Calculated properties

OFR2 predicts that HfTe (hafnium telluride) [P6_3/mmc] has a mean atomic volume of 22.7 Å^3/atom.
r²SCAN gives the Ti-Pt-Al compound TiPt2Al5 [I4/mmm] (ε_[100] = -1.2%, uniaxial) a mean atomic volume of 15.0 Å^3/atom.
revTPSS gives Sc2MnAgC (scandium manganese silver carbide) [P4/mmm] (+0.75% [001]/[110] shear strain) a net magnetization of 0.00 Bohr magnetons per atom.
LDA gives Mn3Ge (manganese germanide) [Pm-3m] (ε_[001] = -3%, uniaxial) an average DOS within approximately ±0.2 eV of the Fermi level of 1.173 states/eV per atom, an average Fermi velocity of 1.892 10⁵ m/s, a degree of spin polarisation around EF of 62.79 % and a maximum local spin moment of 1.579 μ_B. Measurements on unstrained Mn3Ge (hexagonal, breathing kagome, P63/mmc) find an ordered moment of 2.2 μB (for Mn, 10 K, polarized neutron diffraction).
BLYP predicts that U3As4 (uranium arsenide) [I-43d] has a net magnetization of 0.85 Bohr magnetons per atom. Measurements on U3As4 (I-43d) find a net moment of 0.793 μB/atom (at 4 K, from the magnetisation, on a single crystal).
PET-OMat-S (machine-learned potential) predicts that ordered TiSe0.75S0.25 [C2] has a shear modulus (VRH average) of 76.40 GPa, an aggregate Young's modulus Y (VRH) of 186.5 GPa, a ν_VRH of 0.220, a longitudinal wave speed cL in a polycrystal of 6.099 km s⁻¹, a vt (polycrystal) of 3.653 km s⁻¹ and a Debye characteristic temperature from elastic data of 470.8 K.
MS1 gives cadmium metasilicate [R-3] (using the ZnSiO3 cell parameters) a calculated lowest direct bandgap of 4.258 eV. Measurements on unstrained CdSiO3 (P21/c) find a band gap of 5.1 eV (powder, 10 K, synchrotron UV-VUV luminescence excitation edge).
r2SCAN+D3(BJ) predicts that PbTeS4 [P2/m] has a K0 of 32 GPa.
r2SCAN+rVV10 gives the Ti-W compound Ti3W2 [R-3m] an average DOS within approximately ±0.2 eV of the Fermi level of 1.047 states/eV per atom.
HSE06 gives ordered In0.6Ga0.4P0.4As0.6 [Imm2] a lattice parameter a of 4.129 Å, a b of 4.138 Å, a lattice constant c of 29.40 Å, a D_calc of 5.095 g/cc, an avg. NN distance rNN of 2.513 Å and a shortest P–neighbor distance in the first coordination shell of 2.430 Å.
LDA predicts that BeFe2Si (beryllium iron silicide) [P4/mmm] has an E_form of -0.49 eV per atom.
rVV10 predicts that C5H6N2O5 [P-1] (at 3 GPa) has an orientationally averaged effective hole mass (harmonic average) of 1.950 m_0.
GAM gives CO2 [P42/mnm] (started as P41212) (remark: doubtful: it includes the strain energy of another functional's geometry) an E_form of -1.30 eV per atom.
r²SCAN gives ordered SnS0.75Te0.25 [Amm2] (+1.6% (100) biaxial strain) a mean atomic volume of 27.8 Å^3/atom.
LDA gives ordered In0.5Al1.5NP [Cmm2] (using the InAl3N2As2 cell parameters) an average DOS within approximately ±0.2 eV of the Fermi level of 0.212 states/eV per atom.
HSE06 gives In5N2As3 [Imm2] a calculated bandgap energy of 0.00 eV.
MACE-MPA-0 (machine-learned potential) gives L12 Fe3Ga [Pm-3m] (ε_[111] = -0.75%, uniaxial) an E_strain of 0.511 meV atom⁻¹ and an applied uniaxial stress (σ > 0 for tension) of -1.796 GPa.
HSE06 gives Ca3BeGe6 (calcium beryllium germanide) [Pm] a calculated bandgap energy of 0.00 eV.
EAM (force field) predicts that the Fe-Co-Pt compound FeCo9Pt2 [P3m1] has an elastic constant C44 of 61.37 GPa, a ν_VRH of 0.366, a longitudinal wave speed cL in a polycrystal of 4.776 km s⁻¹, a vt (polycrystal) of 2.192 km s⁻¹ and a Debye characteristic temperature from elastic data of 324.0 K.
MACE-MPA-0 (machine-learned potential) predicts that Cu4AlGa3O8 [P1] has a mean atomic volume of 12.0 Å^3/atom.
HSE06+D3(BJ) predicts that C5H8NO3PS [P2_1/c] (at a pressure of 4.5 GPa) (remark: without LO-TO splitting) has a highest optical phonon frequency at Γ of 3275 cm^-1.
SevenNet-0 (machine-learned potential) predicts that InAl4N2As3 [R3m] has a K0 of 75 GPa.
GGA-PBEsol predicts that ordered MgSnS0.5Te1.5 [P4mm] has an E_form of -0.57 eV per atom.
r²SCAN predicts that rubidium hexafluoroiridate(V) [R-3m] (using the KIrF6 cell parameters) has an avg. NN distance rNN of 2.011 Å and a mean distance d_avg of the 12 nearest atoms from the Rb site of 2.886 Å.